First-principles data

* MgGeO₃ ilmenite: DD-RSH-CAM with spin-orbit coupling calculated band gap 7.33 eV; vs experiment: MgGeO3 (Pbca): optical gap = 5.68 eV (polycrystal, 295 K, diffuse reflectance)
* chalcopyrite AgGaS₂: r2SCAN calculated band gap 1.57 eV; vs experiment: band gap = 2.62 eV (298 K)
* rhombohedral Tl₃ErSe₃ (space group R3̄, No. 148): HSE06 (remark: 4f levels left out) calculated band gap 1.49 eV
* orthorhombic V₅InC₂ (space group Immm, No. 71): HSE06 calculated band gap 0.00 eV
* orthorhombic Lu₂TiO₅ (space group Pnma, No. 62): HSE06 calculated band gap 5.10 eV
* monoclinic Cu₁₂OsO₄(PO₄)₃ (space group Cm, No. 8): r2SCANh calculated band gap 1.20 eV
* α-AgGaO₂ (space group R3̄m, No. 166): HSE06 calculated band gap 2.05 eV; vs experiment: band gap = 2.38 eV (α, delafossite)
* monoclinic Zn₁₆Ti₅Ge₃O₃₂ (space group C2/m, No. 12), no spin: r2SCANh calculated band gap 2.88 eV